DFT results

Within GGA-PBE, body-centered cubic Ni is found to have an average volume per atom of 11 Å³ per atom. As measured, Ni (Fm-3m) has a volume of 10.94 Å³/atom (diffraction).
Within PET-OMat-S (machine-learned potential), ZnMgRb2H6 (Fm-3m) is found to have an average volume per atom of 13 Å³ per atom.
HfSi3CGe3 (Pmm2) was studied in PET-MAD-S 1.6 (machine-learned potential), where its average volume per atom equals 20 Å³ per atom.
Al2GaInN4 (I-4) was studied in GGA-PBEsol, where its average volume per atom equals 12 Å³ per atom.
Bi2S3 (R-3m) was studied in PBE+D3(BJ), where its average volume per atom equals 25 Å³ per atom. Experimentally, Bi2S3 (Pnma) has a volume of 25.36 Å³/atom (diffraction).
Within revTPSS, HfW2CN2 (P3m1) (at 12 GPa) is found to have an average volume per atom of 10 Å³ per atom.
Within r²SCAN, TaVO5 (I4mm) (at 4 GPa) is found to have an average volume per atom of 17 Å³ per atom. In experiments on TaVO5 (Pnma) at ambient pressure, the volume is 16.19 Å³/atom (diffraction).
Within r²SCAN, Co3Fe (Pm-3m) is found to have an average volume per atom of 11 Å³ per atom.
BaSr2Ti3O9 (P-3m1) was studied in GGA-PBEsol, where its average volume per atom equals 12 Å³ per atom.
GaAlIn2N4 (P3m1) (uniaxially strained by -1.6% along [11-20]) was studied in SevenNet-l3i5 (machine-learned potential), where its average volume per atom equals 13 Å³ per atom.
Within GGA-PBE, SnGeGaSb3Te8 (Pm) is found to have an average volume per atom of 31 Å³ per atom.
Within SevenNet-0 (machine-learned potential), MoTi4CN4 (Imm2) (uniaxially strained by +2.25% along [010]) is found to have an average volume per atom of 10 Å³ per atom.
fluorite-type MgF2 was studied in r2SCAN+rVV10, where its average volume per atom equals 10 Å³ per atom. In the lab, MgF2 (P42/mnm) shows a volume of 10.73 Å³/atom (diffraction).
BaPb3 (R-3m) (+2% uniaxial strain along [0001]) was studied in PET-MAD-S 1.6 (machine-learned potential), where its average volume per atom equals 35 Å³ per atom.
ordered Mg0.375Cd0.625Te (Amm2) (Amm2 atomic arrangement with 38% mixed pairs) was studied in PET-MAD-S 1.6+D3(BJ) (machine-learned potential), where its average volume per atom equals 34 Å³ per atom.
SnTiPbBaO6 (F-43m) (uniaxially strained by +2.4% along [001]) was studied in LDA, where its average volume per atom equals 13 Å³ per atom.
Within GGA-PBE, Al3InB2N6 (P3m1) is found to have an average volume per atom of 10 Å³ per atom.
B20 MnSi (P213) was studied in AM05 (remark: doubtful), where its average volume per atom equals 11 Å³ per atom. In experiments on it, the volume is 11.84 Å³/atom (diffraction).
Within EAM (force field), PtNiCu6 (P4/mmm) (+4.5% biaxial strain in the (001) plane) is found to have an average volume per atom of 12 Å³ per atom.
Within PBE+D3(BJ), 3R-InSe is found to have an average volume per atom of 29 Å³ per atom.
Ti2TaC2Si (P-6m2) (uniaxially strained by -0.8% along [11-20]) was studied in r²SCAN, where its average volume per atom equals 12 Å³ per atom.
SiO2 (P6222) (-0.5% biaxial strain in the (0001) plane) was studied in non-SCC DFTB (tight binding), where its average volume per atom equals 13 Å³ per atom. Measurements on unstrained SiO2 (P6222) find a volume of 13.23 Å³/atom (diffraction).
HfMnO3 (R3c) was studied in GGA-PBE, where its average volume per atom equals 12 Å³ per atom.
ordered PtGe0.5Si0.5 (P21) was studied in GGA-PBE, where its average volume per atom equals 17 Å³ per atom.